r2SCAN run on hexagonal InFeO3, under 6 GPa pressure (remark: not the ground state) finished: volume = 11.5 Å³ per atom [measured: InFeO3 (P63/mmc) at ambient pressure: volume 11.67 Å³/atom (296 K, diffraction)]
PBEsol+D3 run on Ca2AuGa in Fm-3m, No. 225 finished: volume = 22.7 Å³ per atom
r2SCAN+SOC run on LaPdZnGa2 in F222, No. 22 finished: volume = 19.6 Å³ per atom
HSE06 run on Fr6Se2IBr in P-6m2, No. 187 finished: volume = 61.0 Å³ per atom
HSE06 run on Sn3Si5 in I-42m, No. 121 finished: volume = 25.1 Å³ per atom
PET-OMat-S (machine-learned potential) run on Au2AgIn2Sn in P-4m2, No. 115 finished: volume = 23.9 Å³ per atom
HISS run on Ga5N3P2 in R3m, No. 160 finished: volume = 14.3 Å³ per atom
HSE06+D3(BJ) run on Nb3S2 in I4/mmm, No. 139 (remark: doubtful: this method may have relaxed the cell to another structure than the given one) finished: volume = 15.5 Å³ per atom
PET-OMat-S (machine-learned potential) run on La3PdAl3Si2 in P-62m finished: volume = 22.2 Å³ per atom
r2SCAN run on AgZn2GaSe4 in I-42m, No. 121, under uniaxial strain of +2.4% in the [110] direction finished: volume = 23.9 Å³ per atom
HSE06 run on TiNb2 in I4/mmm, No. 139 finished: volume = 17.6 Å³ per atom
SevenNet-l3i5 (machine-learned potential) run on K2CuGaF6 in C2/m finished: volume = 19.0 Å³ per atom